Simulation summary

Within PET-OMat-S (machine-learned potential), rhombohedral Bi₂AsTe (No. 166) is found to have a volume of 30.4 Å³/atom. Ge2SeTe (Pmc21) was studied in r²SCAN+rVV10, where its volume equals 26.2 Å³/atom. tetragonal NpPd₂Si₂ (No. 139) was studied in DFT (PBEsol) (remark: not the ground state), where its volume equals 16.5 Å³/atom. Within r2SCAN meta-GGA, rhombohedral CdZn₄Se₄Te (No. 160) is found to have a volume of 25.0 Å³/atom. Within DFT (PBEsol), triclinic Ag₂SnSi₃As₆ (No. 1) is found to have a volume of 23.2 Å³/atom. Within PET-MAD-S 1.6 (machine-learned potential), hexagonal Mg₃RhAl₃Si₂ (No. 189) is found to have a volume of 16.9 Å³/atom. SrPd2P4 (I4/mmm) was studied in optB88-vdW, where its volume equals 19.8 Å³/atom. rhombohedral Ba₂IrNiZn₆ (No. 166) was studied in DFT (PBEsol), where its volume equals 20.8 Å³/atom. trigonal BaSr (No. 164) was studied in PET-OMAD-S (machine-learned potential), where its volume equals 55.0 Å³/atom. Within HSE06 hybrid DFT, cubic Ti₆TlSnC₂ (No. 225) is found to have a volume of 14.9 Å³/atom. orthorhombic Cs₃NaTe₄ (No. 71) was studied in MACE-MPA-0 (machine-learned potential), where its volume equals 50.3 Å³/atom. Within rev-vdW-DF2, tetragonal BaAu₂F₁₂ (No. 115) is found to have a volume of 17.3 Å³/atom. Within r2SCAN meta-GGA, tetragonal Rh₃NiGa₂ (No. 123) is found to have a volume of 13.2 Å³/atom. tetragonal Ta₂MoMn (No. 123) was studied in r2SCAN meta-GGA, where its volume equals 15.5 Å³/atom. tetragonal BeSiP₂ (No. 122) was studied in r²SCAN0, where its volume equals 16.5 Å³/atom. monoclinic TiMoW₄PtAl (No. 6) was studied in r2SCAN meta-GGA, where its volume equals 15.5 Å³/atom. Within EAM (force field), Ni2AgAl3 (P3m1) (remark: doubtful: it relaxed to a cell whose proportions differ from the given one's by over 8%) is found to have a volume of 15.0 Å³/atom. Within DFT (PBEsol), tetragonal La₃YSc₄Pt₈ (No. 139) is found to have a volume of 19.9 Å³/atom. Within HISS, B19 TiAu martensite is found to have a volume of 17.0 Å³/atom. Experiment gives TiAu (Pm-3m) a volume of 17.23 Å³/atom (diffraction). Within r2SCAN meta-GGA, cubic LiVOsSn (No. 216) is found to have a volume of 14.8 Å³/atom. Within DFT (PBEsol), monoclinic In₂GaAlTe₄ (No. 5) is found to have a volume of 31.7 Å³/atom. TiNbVSn (F-43m) was studied in DFT (PBEsol), where its volume equals 16.5 Å³/atom. Within PET-MAD-S 1.6 (machine-learned potential), rock-salt yttrium monotelluride is found to have a volume of 29.1 Å³/atom. Experiment gives YTe (Fm-3m) a volume of 28.30 Å³/atom (diffraction). tetragonal AuAl₈ (No. 139) was studied in EAM (force field), where its volume equals 16.7 Å³/atom. WCo (P-1) was studied in r2SCAN meta-GGA, where its volume equals 12.8 Å³/atom. monoclinic Ba₄Ca₈AlPb₃ (No. 8) was studied in r2SCAN meta-GGA, where its volume equals 40.4 Å³/atom. Within HSE06 hybrid DFT, CsVCl6 (F-43m) is found to have a volume of 35.4 Å³/atom. SrPdGa2 (R-3m) was studied in SevenNet-0 (machine-learned potential), where its volume equals 22.7 Å³/atom. Within HSE06 hybrid DFT, LiHg2InS4 (Pmn21) is found to have a volume of 24.4 Å³/atom. Within r2SCAN meta-GGA, orthorhombic Ti₂VTa₃Ge₃ (No. 38) is found to have a volume of 16.0 Å³/atom. Within r2SCAN meta-GGA, monoclinic HgIn₂PbI₂Cl₂ (No. 8) is found to have a volume of 35.1 Å³/atom. Within PET-OMat-S (machine-learned potential), tetragonal Ti₃MoRu₂ (No. 123) is found to have a volume of 15.0 Å³/atom.